Calculated properties

Calculations on Sc2ZrAg (P4/mmm) with r²SCAN yield a bulk modulus of 78 GPa.
With r2SCAN+rVV10, we obtain for GaAl2P3 (Cc) a formation energy of -0.65 eV per atom.
Calculations on Cu2SiSeS2 (Cmc21) with HSE06 yield a calculated band gap Eg of 2.22 eV.
Calculations on CuSi23O48 (P1) with HSE06 yield a calculated direct band gap of 2.05 eV.
With r2SCAN+U, we obtain for CaMnGe2O6 (C2/c) an elongation of the Wulff shape of 1.21, a Wulff shape flatness of 1.212, a surface area fraction of the dominant form on the equilibrium crystal shape of 54 %, an area-averaged γ of the equilibrium crystal shape (ECS) of 0.85 J/m2, a formation energy of a 5 nm nanoparticle of -2.233 eV per atom and a sphericity of the Wulff shape of 0.87.
With r2SCAN+rVV10, we obtain for Zn3In2Te6 (C2) a magnetization M of 0.00 Bohr magnetons per atom.
With HSE06, we obtain for rock-salt ScN (Fm-3m) a calculated band gap Eg of 0.92 eV. Experimentally, it has a band gap of 0.9 eV.
Calculations on LiZn2AlSe4 (I-42m) with r²SCAN yield a calculated direct band gap of 2.61 eV.
With r²SCAN, we obtain for alpha-copper(I) tetrachloroaluminate an atomic volume of 24.6 A^3/atom. Experiment gives CuAlCl4 (Pna21) a volume of 25.06 Å³/atom (293 K, diffraction).
Calculations on Sr3Cu2Ge3 (Cmcm) with r²SCAN yield an atomic volume of 24.6 A^3/atom.
With r²SCAN, we obtain for a Pd3Se(112) slab (Cmcm) a surface energy γ of 0.84 J/m2.
Calculations on Sc3CuAl3Ge2 (P-62m) with r2SCAN+rVV10 yield a magnetization M of 0.00 Bohr magnetons per atom.